Calculated properties

| compound | space group | case | method | remark | net moment [μB/atom] | experimental value |
|---|---|---|---|---|---|---|
| S2Se2VZn2 | C2 | 1 + 1 superlattice | SCAN | - | 0.14 | - |
| CoRh2W | Ama2 | - | HISS | - | 0.40 | - |
| Eu2GeSiZn2 | P-6m2 | 1 + 1 superlattice | mBEEF | - | 2.34 | - |
| Fe2Pt2RhRu | P4mm | 1 + 1 superlattice | PBEsol+SOC | not the ground state | 0.80 | - |
| AuNiO2 | R-3m | - | DFT (PBEsol) | - | 0.21 | - |
| Al2GaInMn4 | P4/mmm | 1 + 1 superlattice | DFT (PBEsol) | - | 1.19 | - |
| B2MoO8W | P-4 | 1 + 1 superlattice | HSE06 hybrid DFT | - | 0.17 | - |
| Co3Ir4Ni3 | P4/mmm | 1 + 1 superlattice | r2SCAN meta-GGA | doubtful | 0.82 | - |
| Ga2Mn2Se5 | - | 2D form, two layers, parallel, Se over Ga | r2SCAN+rVV10 | - | 1.11 | - |
| Gd2MoO2 | I4/mmm | - | DFT (PBEsol) | - | 3.57 | - |
| K2FeRuO6 | R-3m | 2 + 2 superlattice | OFR2 | - | 0.37 | - |
| HfMn2Co2Zn | Imm2 | 1 + 1 superlattice | WC | not the ground state | 0.50 | - |
| L21 AlCo2Ta | - | - | DFT (PBEsol) | - | 0.49 | saturation moment per atom 0.375 μB |
| C2Fe3Ni3 | P321 | 1 + 1 superlattice | r2SCAN-L | - | 0.75 | - |
| AgCdFeNiZn4 | Pmmm | 1 + 1 superlattice | r2SCAN meta-GGA | doubtful | 0.34 | - |
| Co2AgAl | P4/mmm | - | DFT (PBEsol) | - | 0.51 | - |